First-principles data

Na2Te (P4/nmm)
functional: HSE06
calculated Eg^dir: 2.407 eV

tetragonal Rb2Mg2H4ClF (No. 139)
functional: r2SCAN
calculated Eg^dir: 2.695 eV

trigonal magnesium orthosilicate (No. 164)
functional: PBEsol
frequency of the lowest Γ-point optical mode (negative values denote imaginary frequencies): 145.4 cm⁻¹
isotropic average of the lattice thermal conductivity tensor at 300 K: 8.236 W/(m K)
lattice thermal conductivity perpendicular to the c axis at 300 K: 5.712 W/(m K)
lattice contribution to the c-axis thermal conductivity at 300 K: 13.29 W/(m K)
isotopically pure lattice thermal conductivity κ_pure at 300 K, averaged over x, y and z: 8.382 W/(m K)
lab value: Mg2SiO4 (forsterite, Pnma): thermal conductivity 5.573 W/(m K), thermal conductivity 5.1 W/(m K) (average value), thermal conductivity 3.3 W/(m K) (ceramic)

antiperovskite La3InO (No. 221), at 1 GPa
functional: MACE-MPA-0 (machine-learned potential)
average volume per atom: 25.6 Å³/atom

orthorhombic GaAl3N3P (No. 38)
functional: HSE06
bulk modulus B: 158 GPa

CdI2-type tin diselenide, +1.5% uniaxial strain parallel to [11-20]
functional: r2SCAN+D3(BJ)
average strain perpendicular to the loading direction: -0.442 %

B19 TiPt
functional: HSE06
average volume per atom: 15.3 Å³/atom
lab value: TiPt (Pm-3m): volume 16.26 Å³/atom (diffraction)

WTi (P42/mmc)
functional: r2SCAN
density: 11.81 g/cm^3
nearest-neighbor distance averaged over all atoms: 2.599 Å
unit-cell edge length a: 5.054 Å
c lattice constant: 5.104 Å
average of the 14 shortest interatomic distances from the Ti site: 2.948 Å

orthorhombic strontium peroxide (No. 63)
functional: r2SCAN
unit-cell edge length a: 5.151 Å
lattice parameter b: 8.272 Å
c lattice constant: 4.893 Å
density: 3.811 g/cm^3
nearest-neighbor distance averaged over all atoms: 1.831 Å
shortest center-to-vertex distance in the Sr coordination polyhedron: 2.501 Å
lab value: SrO2 (I4/mmm): density 4.78 g/cm³

cubic Pd3Cu (No. 221)
functional: PBEsol
average volume per atom: 13.8 Å³/atom

orthorhombic PbCd2Se3 (No. 44)
functional: LDA
remark: doubtful: it includes the strain energy of another functional's geometry
formation energy per atom: -0.39 eV per atom

ZrNbGaC (P-6m2)
functional: WC
calculated Eg: 0.00 eV

orthorhombic LaZnGa (No. 44)
functional: PET-OMat-S (machine-learned potential)
remark: without LO-TO splitting
top zone-centre optical mode: 183 cm⁻¹

monoclinic ordered Hf0.5Zr0.5S1.5Se0.5 (No. 6), -2% uniaxial strain parallel to [001]
functional: PET-OMat-S+D3(BJ) (machine-learned potential)
strain energy: 3.257 meV atom⁻¹
σ_uniaxial (tensile > 0): -2.357 GPa

Al3InO4 (Amm2)
functional: HISS
average volume per atom: 13.8 Å³/atom

orthorhombic CdHOF (No. 31)
functional: rMS-RPBEl
average volume per atom: 12.3 Å³/atom

KCaClBr2 (Cmcm)
functional: optB86b-vdW
average volume per atom: 30.0 Å³/atom

trigonal Ni2HfAs2 (No. 164)
functional: PBEsol
remark: without LO-TO splitting
top zone-centre optical mode: 293 cm⁻¹

monoclinic YScCu2Te4 (No. 10)
functional: evGW0@r2SCAN
calculated Eg^dir: 1.487 eV

tetragonal NiAu3 (No. 123)
functional: PBEsol
formation energy per atom: 0.03 eV per atom

trigonal Ti3VAl2C2 (No. 156)
functional: r2SCAN
density: 4.258 g/cm^3
nearest-neighbor distance averaged over all atoms: 2.259 Å
unit-cell edge length a: 3.006 Å
c lattice constant: 13.58 Å
average of the 3 shortest interatomic distances from the V site: 2.042 Å

NiRe2O8 (P-3m1), +3% biaxial strain in the (0001) plane
functional: r2SCAN+rVV10+SOC
total magnetic moment per atom: 0.18 μ_B/atom

Co2FeGa (P4/mmm)
functional: HSE06
electronic density of states near the Fermi level (within about 0.2 eV): 0.302 states/eV per atom
spin polarisation near the Fermi level: -25.84 %
modulus of rigidity (Hill average): 91.75 GPa
E_VRH: 219.3 GPa
elastic stiffness coefficient c11: 269.8 GPa
elastic stiffness coefficient c12: 14.22 GPa

tetragonal Zr2AgAl (No. 123), +1.5% strain along [110], no Poisson relaxation
functional: r2SCAN
nearest-neighbor distance averaged over all atoms: 2.977 Å
shortest center-to-vertex distance in the Ag coordination polyhedron: 3.020 Å
d_max from Ag to its first coordination shell: 3.088 Å